DFT results

crystal & space group & case & method & remark & result & observed \\
\hline
trigonal InAlN$_2$ & P3m1 & pressure: 5 GPa & DFT (PBEsol) & without LO-TO splitting & highest-frequency Γ mode without LO–TO splitting 737 1/cm & - \\
tetragonal PbZnSSe & P4/mmm & keeping the PbCdSSe lattice & DFT (PBEsol) & - & mean density of states in a window of roughly ±0.2 eV centred on E$_F$ 0.214 states/eV per atom; mean carrier speed at the Fermi energy 6.969 10⁵ m/s & - \\
Ti4CoAlN2 & P-6m2 & - & WC & - & mean density of states in a window of roughly ±0.2 eV centred on E$_F$ 0.741 states/eV per atom & - \\
orthorhombic barium hydride & - & - & MACE-MPA-0+D3(BJ) (machine-learned potential) & - & relative total energy (P63/mmc phase taken as zero) -7.18 meV/atom & - \\
tetragonal potassium calcium iodide & P4/mbm & - & r2SCAN meta-GGA & - & ρ$_{calc}$ 3.477 g/cm3; nearest-neighbor distance averaged over all atoms 3.230 Å; unit cell dimension a 8.417 Å; lattice constant c 6.201 Å; mean Ca-site bond distance (CN = 6) 3.107 Å & KCaI3 (Cmcm): density = 3.81 g/cm³ \\
TaSnTe4 & - & sheet & DFT (PBE) & doubtful: it includes the strain energy of another functional's geometry & ΔE$_f$ -0.21 eV per atom & - \\
fluorite titanium dioxide & - & - & MS2 & - & atomic volume 9.2 Å³ per atom & TiO2 (P42/mnm): volume = 10.41 Å³/atom (diffraction) \\
hexagonal TiReS$_4$ & P-6m2 & pressure: 1 GPa & r²SCAN+rVV10 & - & mean density of states in a window of roughly ±0.2 eV centred on E$_F$ 0.638 states/eV per atom & - \\